Computed values

Q: What does GGA-PBEsol give for NiAlSb [F-43m]?
A: The energy of formation is -0.37 eV/atom.

Task: estimate the r²SCAN result for HfO2 [P42/nmc].
Answer: volume 10.9 Å³/atom
Experimentally, HfO2 (P21/c) has a volume of 11.53 Å³/atom (diffraction).

Q: What does GGA-PBEsol give for SrPdAuSi2 [I-4m2] (+2.4% [110] uniaxial strain) (remark: without LO-TO splitting)?
A: The top optical phonon is 355 cm-1.

Task: estimate the PET-OMat-S (machine-learned potential) result for VWIrAu [Pmmm] (remark: without LO-TO splitting).
Answer: top optical phonon 222 cm-1

Q: What does GGA-PBEsol give for RbMgH2F [P4/mmm]?
A: The lowest optical phonon at the zone centre (negative if imaginary) is 157.8 cm⁻¹, the mean electronic relative permittivity is 3.142, the long-wavelength refractive index (mean over directions) is 1.772 and the birefringence (extraordinary less ordinary index) is -0.101.

Task: estimate the LDA result for Au2C [P63/mmc].
Answer: density of states within about 0.2 eV of the Fermi level 0.423 states/eV per atom

Q: What does HSE give for Al3CuNi2 [Imma]?
A: The density of states within about 0.4 eV of the Fermi level is 0.300 states/eV per atom, the shear modulus (Hill average) is 65.32 GPa, the Young's modulus (Hill average) is 167.6 GPa, the highest zone-centre vibration of the computed cell is 380.9 cm⁻¹, the energy of mixing from AlCu and AlNi in the P6/mmm structure is -8.298 meV/atom and the Poisson's ratio (Hill average) is 0.283.

Q: What does r²SCAN give for FrPtF6 [R-3m] (+1% (0001) biaxial strain)?
A: The density of states within about 0.2 eV of the Fermi level is 1.688 states/eV per atom, the energy relative to the unstrained cell is 0.333 meV/atom and the mean in-plane stress, positive in tension is 0.164 GPa.

Task: estimate the GGA-PBEsol result for ZrGaSe [P4/nmm].
Answer: energy of formation -1.02 eV/atom

Q: What does r2SCAN+D3(BJ) give for MgIn2HfO6 [R3]?
A: The mean electron mass is 0.34 m_e.

Q: What does r²SCAN give for Rb2NaAgTiTe4 [C222]?
A: The hole mass (harmonic mean over directions) is 0.704 m_e.

Task: estimate the r²SCAN result for RaSrBr4 [R-3m] (+3% (0001) biaxial strain).
Answer: static permittivity 9.9

Task: estimate the HSE result for Al2NP [R3m].
Answer: volume 15.0 Å³/atom

Task: estimate the LDA result for TlMgScCl6 [P312].
Answer: computed smallest direct gap 3.021 eV

Q: What does r²SCAN give for CuSi2P3 [Imm2] (-3% biaxial strain in the (100) plane, other dimensions held)?
A: The energy relative to the unstrained cell is 28.00 meV/atom and the mean in-plane stress, positive in tension is -8.790 GPa.

Q: What does PET-MAD-S 1.6 (machine-learned potential) give for akimotoite (MgSiO3) [R-3]?
A: The volume is 8.8 Å³/atom.
Experiment gives it a volume of 8.75 Å³/atom (diffraction).

Q: What does HSE give for Mg2Cd4Se3STe2 [P1]?
A: The computed band gap is 2.00 eV.

Task: estimate the MACE-MPA-0 (machine-learned potential) result for LaPdGeC [P4/nmm] (remark: without LO-TO splitting).
Answer: top optical phonon 584 cm-1

Q: What does GGA-PBEsol give for cubic trisodium antimonide (+1% [001] uniaxial strain)?
A: The volume is 25.7 Å³/atom.
Experiment gives unstrained Na3Sb (P63/mmc) a volume of 29.48 Å³/atom (diffraction).

Q: What does HSEsol give for CaFeCoSi2 [I-4m2]?
A: The computed band gap is 0.00 eV.

Q: What does SevenNet-l3i5 (machine-learned potential) give for AgBS2 [I-42d]?
A: The elastic constant C44 is 7.97 GPa, the Poisson's ratio (Hill average) is 0.408, the longitudinal speed of sound in a polycrystal is 4.878 km/s, the transverse speed of sound in a polycrystal is 1.919 km/s and the elastic Debye temperature is 255.0 K.

Q: What does HSE give for ordered Cs0.5Rb0.5LiSe [P4mm] (at the lattice parameters of CsKLi2Se2)?
A: The computed band gap is 3.42 eV.

Q: What does mBEEF give for Ca2Ru [Fm-3m]?
A: The volume is 28.0 Å³/atom.

Task: estimate the HSE result for La6As2SbBiP2 [C2/m].
Answer: computed band gap 0.00 eV

Q: What does r²SCAN give for BaMg3O4 [Pm-3m] (remark: doubtful: the cell and its end members may not have kept one structure)?
A: The energy of mixing from MgO and BaO in the Fm-3m structure is 711.8 meV/atom.

Q: What does GGA-PBEsol give for LaYCu2Ga6 [Amm2]?
A: The lowest optical phonon at the zone centre (negative if imaginary) is 71.87 cm⁻¹.

Task: estimate the HSE result for Zr2S [P63/mmc] (-1.5% [0001] uniaxial strain).
Answer: density of states within about 0.2 eV of the Fermi level 0.297 states/eV per atom, energy relative to the unstrained cell 3.442 meV/atom and uniaxial stress, positive in tension -3.643 GPa

Task: estimate the PET-MAD-S 1.6 (machine-learned potential) result for ordered AgAl0.5In0.5 [R3m].
Answer: volume 19.9 Å³/atom

Task: estimate the PET-OMat-S (machine-learned potential) result for Ba2IrZnO6 [Fm-3m] (+1% (001) biaxial strain) (remark: not the ground state).
Answer: energy relative to the unstrained cell 1.281 meV/atom and mean in-plane stress, positive in tension 1.444 GPa

Task: estimate the r²SCAN result for La2Ni2GaAs [P-6m2].
Answer: energy of formation -0.84 eV/atom

Task: estimate the HSE result for TiSi4C5 [I-4m2] (remark: doubtful: it includes the strain energy of another functional's geometry).
Answer: energy of formation -0.23 eV/atom

Q: What does r²SCAN give for ScRhAu2 [I4/mmm]?
A: The density of states within about 0.2 eV of the Fermi level is 0.347 states/eV per atom, the mean Fermi velocity is 4.087 10⁵ m/s, the Drude plasma energy (mean over directions) is 3.530 eV, the Drude plasma energy (in the basal plane) is 2.922 eV, the Drude plasma energy (along c) is 4.507 eV and the resistivity times mean free path, ρλ (mean over directions) is 22.82 10⁻¹⁶ Ω m².